Hf$_2$NbAl [Cmcm] by r2SCAN -> density of states within about 0.4 eV of the Fermi level 0.877 states/eV per atom
TiPd$_2$Zn$_3$ [P4mm] by PBEsol -> lowest optical phonon at the zone centre (negative if imaginary) 91.99 cm⁻¹
Mg$_{14}$GaSn [P4/mmm], neutral Ga self-interstitial (Ga$_{\mathrm{i}}$), 32-atom supercell by HSE06 -> density of states within about 0.4 eV of the Fermi level 0.339 states/eV per atom
CaGaSn [P6$_3$/mmc] by r2SCAN -> density of states within about 0.4 eV of the Fermi level 0.156 states/eV per atom
Ni$_6$CuGe [P$\bar{6}$m2], neutral interstitial He (He$_{\mathrm{i}}$), 24-atom supercell, referenced to the pure elements by PET-OMat-S (machine-learned potential) -> defect formation energy 45.87 eV
high-temperature barium metasilicate, S replacing O (S$_{\mathrm{O}}$) (site 2 of 3), on 1 of 24 sublattice sites by HSE06 -> substitution energy 2.77 eV
ZrMnGe [Pnma], (010) surface, 7.4 Å film by vdW-DF-C09 (remark: doubtful: it includes the strain energy of another functional's geometry) -> surface energy 2.46 J/m²
VPd7 [I4/mmm], (100) surface, 3.9 Å film by r²SCAN+rVV10 -> density of states within about 0.2 eV of the Fermi level 0.787 states/eV per atom
LaGa$_4$Al (110) surface [Cmcm], 4.3 Å thick by r2SCAN -> density of states within about 0.2 eV of the Fermi level 0.437 states/eV per atom
MgNi$_6$Ga$_8$ (10$\bar{1}$1) surface [R$\bar{3}$], 11.2 Å thick by PBEsol -> surface energy 1.77 J/m²
Ba4ZrTa3O12 [R-3m] by HSE06 -> density of states within about 0.4 eV of the Fermi level 0.153 states/eV per atom
CaGa2As2O7 [R32], neutral O interstitial, 36-atom cell, from the pure elements by LDA (remark: doubtful: it includes the strain energy of another functional's geometry) -> defect formation energy -1.20 eV
IrPt [P4/nmm] by r2SCAN -> lattice constant a 2.742 Å, lattice constant c 7.854 Å, density 21.78 g/cm³, mean distance to the nearest neighbour 2.696 Å, shortest distance between two atoms 2.651 Å
copper aluminum diselenide (101) surface [P4$_2$/m], 4.2 Å thick by GW (G0W0 from PBEsol) -> calculated band gap 3.79 eV [lab value: bulk CuAlSe2 (I-42d): band gap = 2.74 eV (single crystal, 77 K, photoreflectance A exciton)]
CaZnGe [P6$_3$/mmc], neutral vacant Ca site (Va$_{\mathrm{Ca}}$), 24-atom supercell by PBEsol -> density of states within about 0.4 eV of the Fermi level 0.375 states/eV per atom
NiAs-type AuSn, Pb replacing Au (Pb$_{\mathrm{Au}}$), on 1 of 16 sublattice sites by MACE-MPA-0 (machine-learned potential) -> substitution energy 1.15 eV
WCo$_2$Al (110) surface [P4/mmm], 7.6 Å thick by PBEsol -> density of states within about 0.2 eV of the Fermi level 0.945 states/eV per atom
Zr$_2$PtGe (010) surface [P2$_1$/m], 7.8 Å thick by LDA (remark: doubtful: it includes the strain energy of another functional's geometry) -> surface energy 2.06 J/m²
Au3Ag2In2 [C2/m], (110) surface, 7.6 Å film by SOGGA -> work function 4.31 eV
ZrRhNiIn [F-43m] by LDA -> density of states within about 0.4 eV of the Fermi level 0.793 states/eV per atom
Hf3Si2 [P4/mbm], Pb substituting for Hf (6-fold site), 1 in 18 by optB88-vdW (remark: doubtful: it includes the strain energy of another functional's geometry) -> substitution energy 3.64 eV
Mg$_5$Rh$_6$Sn (010) surface [Cmmm], 6.6 Å thick by r2SCAN (remark: doubtful) -> density of states within about 0.2 eV of the Fermi level 0.675 states/eV per atom
HfMoN [P4/nmm] by PBEsol -> volume 12.9 Å³ per atom
ThTl$_2$F$_6$ [P$\bar{6}$2m], neutral vacant F site (Va$_{\mathrm{F}}$) (1-fold site), 27-atom supercell by HSE06 -> calculated widest gap near the Fermi level 3.677 eV, calculated gap between filled and empty levels 0.257 eV, net spin moment of the cell 1 μB, largest spin moment on one atom 0.064 μB
Sr$_2$Ir$_3$AgSn$_4$ [P$\bar{4}$m2] by r2SCAN -> density of states within about 0.4 eV of the Fermi level 0.582 states/eV per atom
Cu$_6$InSn (11$\bar{2}$0) surface [P$\bar{6}$m2], 13.6 Å thick by BEEF-vdW (remark: doubtful: it includes the strain energy of another functional's geometry) -> surface energy 0.98 J/m²
Rh$_8$Sn [I4/mmm] by PET-OMAD-S (machine-learned potential) -> energy of formation -0.09 eV per atom
Y3Au2Ag3 [P31m], neutral C interstitial, 24-atom cell by HSE06 -> density of states within about 0.4 eV of the Fermi level 0.448 states/eV per atom
TaNb2B4 [Immm] by PET-OMat-S (machine-learned potential) -> volume 10.5 Å³ per atom
Al4B2As3Sb3 [Cm], Bi substituting for Sb (site 2 of 3), 1 in 9 by CAM-B3LYP -> calculated widest gap near the Fermi level 3.529 eV, calculated gap between filled and empty levels 3.529 eV
NbAu$_4$ (101) surface [I4/m], 10.5 Å thick by r2SCAN -> density of states within about 0.2 eV of the Fermi level 0.580 states/eV per atom
Mn$_2$Ag$_2$AlS$_6$ (010) surface [C2/m], 15.2 Å thick by r2SCAN -> net moment 0.64 μB per atom